{"formula": "GeHg2SnO5", "sg": "P3m1", "xc": "SevenNet-l3i5 (machine-learned potential)", "remark": "doubtful: it includes the strain energy of another functional's geometry", "enthalpy of formation [eV per atom]": -0.9}
{"formula": "Ru2PbSrO6", "sg": "I-42m, #121", "xc": "DFT-PBEsol", "magnetic moment [μ_B/atom]": 0.3}
{"formula": "SnSi6C7", "sg": "R3m, #160", "xc": "DFT-PBEsol", "CBM effective mass [m0]": 0.40}
{"formula": "CaH4ZnO4", "case": "free-standing 2D crystal, -1% biaxial strain in its plane", "xc": "rev-vdW-DF2", "E_vac − E_CBM [eV]": 1.0}
{"formula": "Tl6TeO6", "sg": "R-3, #148", "case": "+0.75% uniaxial strain along [1-100]", "xc": "HSE06@PBE", "computed band gap [eV]": 2.3}
{"formula": "Ni2PtRuSi4", "sg": "Pm, #6", "xc": "TPSS", "computed band gap [eV]": 0.0}
{"formula": "L11 CuNi", "xc": "DFT-PBE", "enthalpy of formation [eV per atom]": 0.0}
{"formula": "Sn2GePb", "sg": "Pmm2", "case": "+1.2% shear strain between [010] and [001]", "xc": "PET-OMAD-S (machine-learned potential)", "strain energy per atom [meV per atom]": 0.288, "shear stress component [GPa]": 0.249}
{"formula": "zinc blende CdS", "sg": "F-43m, #216", "case": "-3% biaxial strain in the (111) plane", "xc": "DFT-PBE", "lowest zone-centre optic mode frequency (negative when imaginary) [cm^-1]": 228.4}
{"formula": "FeBiSc2O6", "sg": "Cm, #8", "xc": "DFT-PBE", "largest local magnetic moment (spin contribution) [μ_B]": 3.934}
{"formula": "ZnGeN2", "sg": "P3m1", "expt.": "ZnGeN2 (Pna21): volume 11.40 Å³/atom (diffraction)", "xc": "DFT-PBEsol", "volume per atom [Å³ per atom]": 12}
{"formula": "Al3Y3In2N8", "sg": "Cm, #8", "xc": "DFT-PBE", "remark": "doubtful", "hole eff. mass (directional harmonic avg.) [m0]": 1.610}